Simulation summary

The (001) surface of diamond cubic Si (Fd-3m) (4.1 Å film, hydrogen-capped) was studied in HSE06 hybrid DFT, where its IP equals 6.2 eV.
MgSiO<sub>3</sub> (#155) was studied in revPBE+D3, where its mean atomic volume equals 9 Å³/atom. As measured, MgSiO3 (Pbca) has a volume of 10.39 Å³/atom (diffraction).